{"compound": "Sr3MgFe2O9", "space_group": "P-3m1, #164", "system": "-1.5% biaxial strain in the (0001) plane", "method": "HSE06", "calculated band gap [eV]": 1.3}
{"compound": "Mn2Ag2AsS6", "space_group": "C2/c", "method": "HSE06", "calculated band gap [eV]": 0.0}
{"compound": "CuSc2AlO5", "space_group": "P3m1, #156", "method": "HSE06", "calculated band gap [eV]": 1.5}
{"compound": "V2Se5", "space_group": "Pmmn, #59", "method": "HSE06+D3", "calculated band gap [eV]": 1.0}
{"compound": "CrGeO3", "space_group": "Pmma, #51", "system": "spins ferromagnetic", "method": "HSE06", "remark": "doubtful", "calculated band gap [eV]": 0.5}
{"compound": "CrH3", "space_group": "Pm-3m, #221", "method": "optB86b-vdW+U", "calculated band gap [eV]": 0.0}
{"compound": "BaLaS2Cl", "space_group": "P4/nmm, #129", "method": "WC", "remark": "doubtful: the gap is so narrow that the bands may be crossed or inverted", "calculated band gap [eV]": 0.0}
{"compound": "Ca2Pt", "space_group": "R-3m, #166", "system": "on the lattice of Ba2Pt", "method": "HSE06", "calculated band gap [eV]": 0.0}
{"compound": "Ag2As2S7", "space_group": "C2/m, #12", "method": "HSE06", "calculated band gap [eV]": 0.0}
{"compound": "InAlPAs", "space_group": "I41md, #109", "method": "HSE06", "calculated band gap [eV]": 0.0}
{"compound": "C15 LaNi2", "observed": "LaNi2 (phase not stated): band gap 0 eV (a metal, no gap)", "method": "r2SCAN", "calculated band gap [eV]": 0.0}
{"compound": "RuCo2Ni2", "space_group": "C2/m, #12", "method": "r2SCAN", "calculated band gap [eV]": 0.0}
{"compound": "Ga6AlInAs7Sb", "space_group": "Cm, #8", "system": "-1% uniaxial strain along [001]", "method": "HSE06", "calculated band gap [eV]": 1.1}
{"compound": "TiPt2Al5", "space_group": "I4/mmm, #139", "method": "WC", "calculated band gap [eV]": 0.0}
{"compound": "Al5As3Se3", "space_group": "Pmm2, #25", "system": "at 2 GPa", "method": "DD-r²SCANH", "calculated band gap [eV]": 2.3}
{"compound": "Ti3NbMn4", "space_group": "Fmmm, #69", "method": "r2SCAN", "calculated band gap [eV]": 0.0}
{"compound": "chalcopyrite MgSiAs2", "system": "-4.5% biaxial strain in the (100) plane", "observed": "unstrained MgSiAs2 (I-42d): band gap 1.83 eV", "method": "HSE06", "calculated band gap [eV]": 1.5}
{"compound": "Ge5SSe3Te", "space_group": "R3m, #160", "system": "at 2 GPa", "method": "HSE06", "calculated band gap [eV]": 0.4}
{"compound": "InGeTe3", "space_group": "P-31m, #162", "method": "GW (G0W0 from PBEsol)", "calculated band gap [eV]": 0.8}
{"compound": "Ba2Pt4GeSb3", "space_group": "P-4m2, #115", "system": "+2.4% biaxial strain in the (110) plane", "method": "r2SCAN", "calculated band gap [eV]": 0.0}
{"compound": "NiAgSn2", "space_group": "P21/m, #11", "method": "PBEsol", "calculated band gap [eV]": 0.0}
{"compound": "KBa2O6I", "space_group": "R-3, #148", "system": "+1.6% uniaxial strain along [11-20], other dimensions held", "method": "HSE12s", "calculated band gap [eV]": 5.1}
{"compound": "CrV2MoN4", "space_group": "P-3m1, #164", "system": "+2% biaxial strain in the (0001) plane", "method": "SCAN+rVV10", "calculated band gap [eV]": 0.0}
{"compound": "Ir4Mn", "space_group": "C2/m", "system": "at 8 GPa", "method": "PBEsol+DMFT", "calculated band gap [eV]": 0.0}
{"compound": "AlSBr", "space_group": "C2/m, #12", "method": "evGW0@PBEsol", "calculated band gap [eV]": 5.8}
{"compound": "MgCdS2", "space_group": "Amm2, #38", "method": "LDA", "calculated band gap [eV]": 1.5}
{"compound": "Y4PdCu2Zn", "space_group": "R-3m, #166", "method": "vdW-DF-cx", "calculated band gap [eV]": 0.0}
{"compound": "MnCu14Ge", "space_group": "P4/mmm", "method": "optB88-vdW", "calculated band gap [eV]": 0.0}
{"compound": "CuPt2IrAl4", "space_group": "Cmmm, #65", "method": "PBEsol", "calculated band gap [eV]": 0.0}
{"compound": "Ba2MgAs2", "space_group": "Ibam, #72", "method": "HSE06", "calculated band gap [eV]": 1.3}
{"compound": "MgHg3S2Se2", "space_group": "Fmm2, #42", "system": "on the lattice of MgCd3S2Se2", "method": "revPBE0", "calculated band gap [eV]": 1.7}
{"compound": "CoRu2Sb", "space_group": "Fm-3m", "system": "+3% biaxial strain in the (111) plane, other dimensions held", "method": "v2-sregTM", "calculated band gap [eV]": 0.0}